ilmenite-type MnGeO3 [R-3]
functional: HSE06 with independent particles, at long wavelengths
HSE06 independent-particle birefringence in the long-wavelength limit: 0.019
independent-particle refractive index n(λ → ∞) from the HSE06 band structure: 1.90
expt.: MnGeO3 (orthopyroxene (enstatite type), Pbca): refractive index = 1.833 (single crystal, at 589 nm, middle principal value)

MnAl3Sb3Se [R3m]
functional: HSE06 with independent particles, at long wavelengths
HSE06 independent-particle birefringence in the long-wavelength limit: 0.019
independent-particle refractive index n(λ → ∞) from the HSE06 band structure: 2.88

Ca3PdP2 [Pnma]
functional: HSE06 with independent particles, at long wavelengths
HSE06 independent-particle birefringence in the long-wavelength limit: 0.130
independent-particle refractive index n(λ → ∞) from the HSE06 band structure: 3.11

defect chalcopyrite MnGa2S4
functional: HSE06 with independent particles, at long wavelengths
HSE06 independent-particle birefringence in the long-wavelength limit: 0.016
independent-particle refractive index n(λ → ∞) from the HSE06 band structure: 2.23

LiBiS2 [I41/amd]
functional: HSE06 with independent particles, at long wavelengths
HSE06 independent-particle birefringence in the long-wavelength limit: 0.991
independent-particle refractive index n(λ → ∞) from the HSE06 band structure: 3.69

ZnAl2Te4 [Pc]
functional: HSE06 with independent particles, at long wavelengths
HSE06 independent-particle birefringence in the long-wavelength limit: 0.022
independent-particle refractive index n(λ → ∞) from the HSE06 band structure: 2.62

kesterite-type Cu2ZnGeS4
functional: HSE06 with independent particles, at long wavelengths
HSE06 independent-particle birefringence in the long-wavelength limit: 0.008
independent-particle refractive index n(λ → ∞) from the HSE06 band structure: 2.49
expt.: refractive index = 2.65 (at 886 nm, variable-angle spectroscopic ellipsometry)

PbTi3O7 [P21/m]
functional: HSE06 with independent particles, at long wavelengths
HSE06 independent-particle birefringence in the long-wavelength limit: 0.099
independent-particle refractive index n(λ → ∞) from the HSE06 band structure: 2.16